DFT results

Within WC+SOC, rock-salt CaSe in Fm-3m (at 3 GPa) is found to have a calculated smallest direct gap of 2.623 eV. Experiment gives CaSe (Fm-3m) at ambient pressure a smallest direct gap of 4.9 eV. RuP2 in Pnnm (using the RuAs2 cell parameters) was studied in HSE06, where its calculated smallest direct gap equals 1.570 eV. half-Heusler SnNiHf (+2.4% equibiaxial strain in (001)) was studied in TASK, where its calculated smallest direct gap equals 1.599 eV. cubic K3Bi in Fm-3m (at 1 GPa) was studied in HSE06@PBE, where its calculated smallest direct gap equals 0.973 eV. Within r2SCAN, B20 RuSi is found to have a calculated smallest direct gap of 0.405 eV. In experiments on it, the band gap is 0.26 eV (electrical transport). Within PBEsol, antifluorite Na2S is found to have a calculated smallest direct gap of 2.430 eV. Within PBE, zincblende GaAs (under uniaxial strain of -1.5% in the [110] direction, other dimensions fixed) is found to have a calculated smallest direct gap of 0.191 eV. As measured, unstrained GaAs (F-43m) has a band gap of 1.43 eV (bulk). B4 ZnO was studied in GW (G0W0 from PBE), where its calculated smallest direct gap equals 1.855 eV. Experiment gives it a band gap of 3.38 eV (wurtzite). Within PBEsol, ZnSiN2 in R3m (-3% biaxial strain in the (0001) plane) is found to have a calculated smallest direct gap of 0.910 eV. zincblende BeTe (+3.6% (110) biaxial strain, out-of-plane dimension fixed) was studied in HSEsol, where its calculated smallest direct gap equals 3.810 eV. As measured, unstrained BeTe (zinc blende, F-43m) has a smallest direct gap of 4.1 eV (300 K, optical reflection). Within PBEsol, KH in Fm-3m is found to have a calculated smallest direct gap of 3.248 eV. Al2BAs3 in I-4m2 (-1% biaxial strain in the (110) plane) was studied in HSE06, where its calculated smallest direct gap equals 1.533 eV. hexagonal La2O2S in P-3m1 (+0.8% biaxial strain in the (0001) plane) was studied in HSE06@PBE, where its calculated smallest direct gap equals 4.826 eV. Within GW (G0W0 from PBEsol), In3P2As in P3m1 is found to have a calculated smallest direct gap of 0.637 eV. CaF2 in Fm-3m was studied in PBEsol, where its calculated smallest direct gap equals 7.466 eV. As measured, CaF2 (Fm-3m) has a smallest direct gap of 11.7 eV (fluorite, single crystal, Γ15-Γ1 interband transition, above exciton peak, reflection spectra). Within rev-vdW-DF2, BN in Fmm2 (+1% biaxial strain in the (010) plane, other dimensions held) is found to have a calculated smallest direct gap of 4.409 eV. As measured, BN (hexagonal (layered), P63/mmc) has a smallest direct gap of 6.42 eV (film, 300 K, photocurrent excitation spectroscopy). B2NP in P-4m2 (+0.5% uniaxial strain along [001]) was studied in PBE, where its calculated smallest direct gap equals 0.543 eV. delafossite ScCuO2 in R-3m was studied in PBEsol, where its calculated smallest direct gap equals 2.166 eV. When it is measured, the optical gap is 3.88 eV (3-layer polytype, powder, UV-vis absorption spectra). Within GW (G0W0 from PBE), wurtzite Si0.5Ge0.5 in P63mc is found to have a calculated smallest direct gap of 0.918 eV. Within LDA, KO3Cl phase II in R3m is found to have a calculated smallest direct gap of 4.931 eV. In experiments on KO3Cl (P21/m), the band gap is 8.0 eV (reflection and photoemission yield spectra). Within PBEsol, wurtzite BP in P63mc (uniaxially strained by +1% along [0001]) is found to have a calculated smallest direct gap of 2.747 eV. As measured, BP (F-43m) has a smallest direct gap of 4.25 eV (film, photo- and electroreflectance). half-Heusler ZnLiP (uniaxially strained by -2.25% along [111]) was studied in HSE06@PBE, where its calculated smallest direct gap equals 2.553 eV. Within HSE03, InGaN2 in P-4m2 is found to have a calculated smallest direct gap of 1.220 eV. As measured, In0.5Ga0.5N (alloy, wurtzite, P63mc) has a band gap of 1.75 eV (film, 295 K, optical absorption). Within PBE+D4, CdCl2 in R-3m (under uniaxial strain of +2.4% in the [11-20] direction, other dimensions fixed) is found to have a calculated smallest direct gap of 3.275 eV. When unstrained CdCl2 (R-3m) is measured, the band gap is 6.4 eV (single crystal, near-normal-incidence reflectance). Within r2SCAN, 3C-SiC in F-43m (-1.6% uniaxial strain along [110]) is found to have a calculated smallest direct gap of 4.921 eV. Experimentally, unstrained SiC (cubic, F-43m) has a smallest direct gap of 6.0 eV (300 K). Within WC, half-Heusler TaFeSb in F-43m is found to have a calculated smallest direct gap of 1.533 eV. Within HSE03, B3 AlAs (-0.75% equibiaxial strain in (110)) is found to have a calculated smallest direct gap of 2.720 eV. As measured, unstrained AlAs (F-43m) has a smallest direct gap of 3.13 eV (Γ point). rock-salt MgS in Fm-3m (+3% uniaxial strain along [001], other dimensions held) was studied in PBEsol, where its calculated smallest direct gap equals 3.390 eV. cubic AlP was studied in HSE06, where its calculated smallest direct gap equals 4.216 eV. As measured, AlP (F-43m) has a smallest direct gap of 3.62 eV (experimental value from Madelung's handbook). rock-salt RbI in Fm-3m was studied in GW (G0W0 from PBE), where its calculated smallest direct gap equals 5.958 eV. As measured, it has a band gap of 6.24 eV (from Wannier series limit, n=1 and 2 lines, optical exciton series). Within HSE06@PBE, Ga2ZnSe4 in I-4 (using the ZnGa2S4 cell parameters) is found to have a calculated smallest direct gap of 2.666 eV. Measurements on unstrained Ga2ZnSe4 (defect chalcopyrite, I-4) find a band gap of 2.2 eV (298 K, approximate). rock-salt CaS in Fm-3m (at 1 GPa) was studied in PBEsol+D3, where its calculated smallest direct gap equals 2.968 eV. When CaS (Fm-3m) at ambient pressure is measured, the smallest direct gap is 5.3 eV.